Simulation summary

| Compound | Space group | Functional | Result | experiment |
|---|---|---|---|---|
| MoCrIr2 | I4/mmm | r2SCAN meta-GGA | D(E$_F$) with spin-orbit interaction 0.75 per eV per atom | - |
| CdSb-type zinc monoantimonide | - | r²SCAN+rVV10 | splitting of the top two valence bands 0.00 eV | - |
| sodium magnesium tin selenide Na$_2$MgSnSe$_4$ | C2, no. 5 | r²SCAN+rVV10 | E above hull 35 meV atom⁻¹; cohesive energy per atom 3.35 eV per atom; mass per unit volume 4.04 g/cc; formation energy with SOC -1.054 eV per atom | - |
| nickel bismuth selenide Ni$_3$Bi$_2$Se$_2$ | C2/m, no. 12 | r2SCAN meta-GGA | L* value 77; CIE a* 1; CIELAB b* 1; C* 1 | - |
| La-Mg-In compound LaMgIn$_2$ | Fm$\bar{3}$m, no. 225 | r2SCAN meta-GGA | Drude plasma energy ħΩ_p 5.69 eV; rms electron group velocity at E$_F$ 8.39 ×10⁵ m/s; interconnect figure of merit ρλ 13.2 ×10⁻¹⁶ Ω m² | - |
| Sr2YPt4Zn3 | P-4m2 | r2SCAN meta-GGA | reflectance at 450 nm 44 %; reflectance at 550 nm 54 %; reflectance at 633 nm 56 %; reflectance at 650 nm 57 % | - |
| C$_{10}$H$_4$I$_2$ | P2$_1$/c, no. 14 | r²SCAN+rVV10 | cell volume per atom 15.1 Å³ per atom | volume 15.63 Å³/atom (150 K, diffraction) |
| Mg5Ag4In | P4/mmm | r2SCAN meta-GGA | mean Bader basin volume V$_{Bader}$ of Mg 6.5 Å^3; mean Bader basin volume V$_{Bader}$ of Ag 30.4 Å^3; mean Bader basin volume V$_{Bader}$ of In 35.4 Å^3 | - |
| Y-Sc-Pt compound YScPt$_6$ | P4/mmm, no. 123 | r2SCAN meta-GGA | reflectance at 450 nm 64 %; reflectance at 550 nm 61 %; reflectance at 633 nm 53 %; reflectance at 650 nm 52 % | - |
| La2Mg | I4/mmm | r2SCAN meta-GGA | total magnetic moment per atom 0.26 μB per atom | - |
| Ni-Cu compound NiCu | Pmmn, no. 59 | r2SCAN meta-GGA | m(Ni) 0.52 μ_B | - |
| strontium arsenide SrAs | Immm, no. 71 | HSE06 hybrid DFT | computed direct band gap 1.18 eV; bandgap calculated with spin–orbit coupling (SOC) 0.39 eV | - |
| Ti3CPN | P-3m1 | r2SCAN meta-GGA | heat of formation -1.38 eV per atom | - |
| iron iodine boracite | R3c, no. 161 | r²SCAN+U | bulk modulus divided by modulus of rigidity 1.69; v$_l$ 8.04 km s⁻¹; v$_t$ 4.62 km s⁻¹; average speed of sound 5.14 km s⁻¹; θ$_{Debye}$ 719 K; κ$_{ph}$,min 2.1 W/(m K) | - |
| lanthanum nickel tin silicide LaNiSnSi | Cmcm, no. 63 | r2SCAN meta-GGA | D(E$_F$) with spin-orbit interaction 0.41 per eV per atom | - |
| barium tin sulfide BaSnS$_2$ | P2$_1$/c, no. 14 | r²SCAN+rVV10 | second-order elastic constant C$_{11}$ 79.1 GPa; second-order elastic constant C$_{12}$ 17.4 GPa; second-order elastic constant C$_{13}$ 22.2 GPa; second-order elastic constant C$_{22}$ 52.8 GPa; second-order elastic constant C$_{23}$ 12.5 GPa; second-order elastic constant C$_{33}$ 80.0 GPa | - |
| Sr-Cu-Ga compound Sr$_4$CuGa$_3$ | Pmm2, no. 25 | r2SCAN meta-GGA | average Bader charge of Sr 1.26 e; average Bader charge of Cu -1.15 e; average Bader charge of Ga -1.30 e | - |
| Ba2MgGa7 | P-4m2 | r2SCAN meta-GGA | barium 5d density of states at the Fermi energy per eV per barium atom 0.25; gallium 4s density of states at the Fermi energy per eV per gallium atom 0.036; gallium 4p density of states at the Fermi energy per eV per gallium atom 0.25 | - |
| magnesium cobalt germanide MgCo$_4$Ge$_6$ | I$\bar{4}$2m, no. 121 | r2SCAN meta-GGA | interband contribution to ε$_2$ at 3 eV 18; interband contribution to ε$_2$ at 5 eV 14 | - |
| scandium nickel germanide Sc$_4$NiGe$_8$ | Pmm2, no. 25 | r2SCAN meta-GGA | mean Bader basin volume V$_{Bader}$ of Sc 11.4 Å^3; mean Bader basin volume V$_{Bader}$ of Ni 14.2 Å^3; mean Bader basin volume V$_{Bader}$ of Ge 21.4 Å^3 | - |
| Sc3Se4 | C2/m | r2SCAN meta-GGA | bulk modulus B 58 GPa | - |
| YPuS3 | Pnma | r2SCAN meta-GGA | closest Y–S contact distance 2.76 angstrom; closest Pu–S contact distance 2.77 angstrom | - |
| Nb-Mn-Fe compound Nb$_4$Mn$_3$Fe | Pmmm, no. 47 | r2SCAN meta-GGA | closest Nb–Mn contact distance 2.63 angstrom; closest Nb–Fe contact distance 2.65 angstrom | - |
| Pb2PtO4 | Pbam | r2SCAN meta-GGA | second-order elastic constant C$_{11}$ 48.2 GPa; second-order elastic constant C$_{12}$ 65.6 GPa; second-order elastic constant C$_{13}$ 39.2 GPa; second-order elastic constant C$_{22}$ 107 GPa; second-order elastic constant C$_{23}$ 43.8 GPa; second-order elastic constant C$_{33}$ 161 GPa | - |